Simulation summary

When the NiSbS(001) surface [P213] (11.9 Å thick film) is calculated with DFT-PBE, the electron work function is 4.65 eV. We ran DFT-PBE on the ZrVSi(001) surface [P4/nmm] (14.5 Å thick film) and found that its electron work function is 2.87 eV. When the (110) surface of PtSn4 [Ccce] (8.3 Å film) is calculated with DFT-PBE, the electron work function is 4.15 eV. Experiment gives PtSn4 (orthorhombic PtSn4, Ccce) a work function of 4.7 eV (film, (010) face, photoemission secondary electron cut-off). We ran rev-vdW-DF2 on the Ag(0001) surface [R-3m] (7.3 Å thick film) (remark: doubtful: the k-mesh, or the interpolation on it, may be too coarse) and found that its electron work function is 4.81 eV. When Ag (phase not stated) is measured, the work function is 4.64 eV (one particular crystal face). We ran optB88-vdW on the TiW(010) surface [Cmmm] (9.1 Å thick film) and found that its electron work function is 4.80 eV. We ran DFT-PBEsol on the (100) surface of RhTe2 [Pnnm] (5.4 Å film) and found that its electron work function is 4.71 eV. When the PtPdSi2(010) surface [Pmc21] (18.0 Å thick film) is calculated with r²SCAN+SOC, the electron work function is 4.83 eV. We ran DFT (LDA) on the rocksalt ZrC(110) surface (9.9 Å thick film) and found that its electron work function is 3.60 eV. In the lab, ZrC (Fm-3m) shows a work function of 3.94 eV (thermionic emission). We ran DFT-PBEsol on a (110) film of PtNi2 (about 8 Å thick ({100} on the underlying cubic axes), with Au for the outermost Pt) and found that its electron work function is 5.16 eV. We ran r²SCAN+rVV10 on the ThSb(001) surface [Fm-3m] (12.6 Å thick film) and found that its electron work function is 3.54 eV. We ran rev-vdW-DF2 on the NbW2Mo(010) surface [Imm2] (9.1 Å thick film) and found that its electron work function is 4.78 eV. When the beta-MgPd3(111) surface (9.0 Å thick film) is calculated with DFT-PBE, the electron work function is 4.48 eV. We ran rev-vdW-DF2 on a free-standing 2D crystal of ScTaS6 [Pm] (layer number N = 1) (remark: doubtful) and found that its electron work function is 4.60 eV. When the α-Fe(001) surface (11.3 Å thick film) is calculated with DFT-PBE, the electron work function is 3.90 eV. In the lab, it shows a work function of 4.67 eV ((001) face). We ran DFT-PBE on the (0001) surface of hcp Ni [P63/mmc] (4.1 Å film) and found that its electron work function is 5.04 eV. Measurements on Ni (A1 (fcc), Fm-3m) find a work function of 5.01 eV (photoelectric emission). When the PdAuSn2(11-20) surface [P-3m1] (8.3 Å thick film) is calculated with DFT-PBE, the electron work function is 4.30 eV. When a (10-10) slab of WN (approximately 8 Å thick, with In on the outermost W sites) is calculated with DFT-PBEsol, the electron work function is 3.77 eV. When the LaY(11-20) surface [R3m] (5.5 Å thick film) is calculated with rev-vdW-DF2, the electron work function is 2.96 eV. We ran DFT-PBE on a (111) film of PtFe3 (about 8 Å thick) and found that its electron work function is 4.91 eV. We ran DFT-PBE on the Pd3PtTe4(10-10) surface [P-3m1] (10.8 Å thick film) and found that its electron work function is 4.70 eV. We ran DFT-r2SCAN on a free-standing 2D crystal of 2H-TaS2 [P63/mmc] (layer number N = 1) and found that its electron work function is 6.04 eV. As measured, TaS2 (P63/mmc) has a work function of 5.6 eV. When a sheet of NiGa2S4 [P-3m1] (1 layer) is calculated with rev-vdW-DF2, the electron work function is 4.54 eV. We ran DFT-PBEsol on the (110) surface of cubic BAs [F-43m] (5.1 Å film) and found that its electron work function is 5.54 eV. When the KNi2Se2(100) surface [I4/mmm] (7.7 Å thick film) is calculated with DFT-PBEsol, the electron work function is 3.84 eV.